compound, symmetry, system, expt., theory, remark, result
VMoN2, "P63/mmc, No. 194", "W-on-vanadium substitution (W_V), on 1 of 8 sublattice sites", -, DFT (PBEsol), -, electronic density of states near the Fermi level (within about 0.4 eV) 0.323 states/eV per atom
GaAlO3, R3c, "(11-20) surface, 7.3 Å film", -, SevenNet-0+D3(BJ) (machine-learned potential), -, E_surf 1.8 J/m²
ScGaAl2O6, "R3, No. 146", -, -, DFT-LDA, -, computed width of the largest electronic gap close to EF 4.414 eV; computed energy separation between the highest filled and lowest empty states 4.414 eV
Cd6SSe4Te, P3m1, -, -, DFT (PBEsol), -, computed energy separation between the highest filled and lowest empty states 0.000 eV
3R-MoS2, "R3m, No. 160", "ultrathin sheet, 1L", -, PBE+D3(BJ), -, average nearest-neighbor distance 2.403 Å; thickness t measured between outermost atomic centres 3.135 Å; lattice parameter along the a axis 3.154 Å
SnGeO4, "P21212, No. 18", -, -, rigid-ion Morse (force field), -, V/N 11 Å^3/atom
Cu4BiAsP2S4, Pm, -, -, DFT-LDA, doubtful: it includes the strain energy of another functional's geometry, Cu4BiAs3S4–Cu4BiP3S4 mixing energy (Pm endmembers as reference) 4.677 meV per atom
Sn2GeSi, C2/m, -, -, DFT (PBE), -, lattice parameter along the a axis 8.567 Å; unit-cell parameter b 8.687 Å; c-axis length 6.181 Å; density ρ 4.883 g/cm³; average nearest-neighbor distance 2.559 Å; β angle of the conventional unit cell 90.07 degrees
chalcopyrite CuInS2, I-42d, -, "formation enthalpy = -222 kJ/mol, or -0.574 eV per atom (give or take 0.034, from 902 to 1,110 K, by Knudsen-cell mass spectrometry)", DFT (PBE), -, ΔHf -0.5 eV/atom
V2MnFe, P4/mmm, "Cr substituting for Fe, 25% Cr", -, r2SCAN meta-GGA, doubtful, electronic density of states near the Fermi level (within about 0.4 eV) 0.520 states/eV per atom; spin polarization ratio near the Fermi energy 19.89 %; net μ_spin per cell 2.734 μB; largest local magnetic moment (spin contribution) 2.801 μB
Zn4SnSiO8, "I-4, No. 82", "neutral interstitial O (O_i), supercell size: 28 atoms, reference: pure elements", -, DFT (PBEsol), -, E_f 1.6 eV
CoP, -, "film, in (001) orientation,, around 11 Å in thickness", -, DFT (PBEsol), -, electronic density of states near the Fermi level (within about 0.2 eV) 0.407 states/eV per atom
Sn3Si15Ge16Sb2, "Cm, No. 8", short dopant–dopant distance, -, SevenNet-0 (machine-learned potential), -, pair interaction energy E_int (negative values indicate attraction) 0.047 eV
Zn4ZrP2As2, P4/mmm, -, -, SevenNet-0 (machine-learned potential), -, compression modulus 75 GPa
Fe3N, "P6322, No. 182", -, "ordered moment = 2 μB (powder, for Fe, SQUID magnetometry)", DFT (PBEsol), -, electronic density of states near the Fermi level (within about 0.4 eV) 0.918 states/eV per atom; spin polarization ratio near the Fermi energy -36.18 %; largest local magnetic moment (spin contribution) 1.949 μB
BiTeI, "P3m1, No. 156", "ultrathin sheet, 2 ML", bulk BiTeI (P3m1): band gap = 0.38 eV, HSE06@PBE, -, computed band gap 1.7 eV